Computed values

## Bi2Te2Se (space group R-3m, No. 166), atomically thin sheet, layer count 2
r2SCAN+D3(BJ) results
IP: 5.21 eV

## MoWNb (space group Fmm2, No. 42), (010) slab, thickness t = 9.1 Å
PBEsol results
work function φ: 4.64 eV

## Bi2O2Se (space group I4/mmm, No. 139)
PBE results
volume per atom: 19.1 A^3/atom
lab value: volume = 18.49 Å³/atom (diffraction)

## CuAgCo (space group P2_1/m, No. 11), (010) slab, thickness t = 5.4 Å
PBE results
average distance from each atom to its closest neighbor: 2.445 angstrom
film thickness (nucleus to nucleus): 4.340 angstrom
minimum interatomic distance: 2.239 angstrom

## SiGe5 (space group I-4m2, No. 119), (100) slab, H-capped slab of thickness 8.0 Å
PBEsol results
electron affinity χ: 3.38 eV

## PtLi (space group P-6m2, No. 187)
PBE results
a-axis length: 2.759 angstrom
c lattice constant: 4.267 angstrom
lab value: a = 2.728, c = 4.226 Å (diffraction)

## PdIr (space group P4/mmm, No. 123)
LDA results
mean density of states in a window of roughly ±0.4 eV centred on E_F: 1.383 states/eV per atom
free-carrier plasma energy averaged over all directions: 7.455 eV
ab-plane unscreened plasma frequency: 7.560 eV
intraband plasma energy for polarisation parallel to the c axis: 7.241 eV
directionally averaged resistivity–mean free path product: 4.955 10⁻¹⁶ Ω m²
basal-plane resistivity scaling figure of merit (ρ_0λ): 5.001 10⁻¹⁶ Ω m²

## BaBi2Cl8 (space group C2/m)
PBE0@PBE results
theoretical energy gap: 4.68 eV

## PtSeTe (space group P3m1), Cr substituting for Pt, 1 in 9
rev-vdW-DF2 results
remark: doubtful
mean density of states in a window of roughly ±0.4 eV centred on E_F: 0.318 states/eV per atom

## Mg6Se2STe3 (space group P-62m)
PBE results
theoretical energy gap: 1.11 eV

## Cd4Se2STe (space group Pmm2, No. 25)
WC results
remark: doubtful: it includes the strain energy of another functional's geometry
formation energy: -0.50 eV/atom

## AlGa (space group Pm, No. 6), cadmium incorporated on the aluminum sublattice (next to 8 Al and 4 Ga), 1 of 16 replaced
r2SCAN results
ΔE_sub: 0.53 eV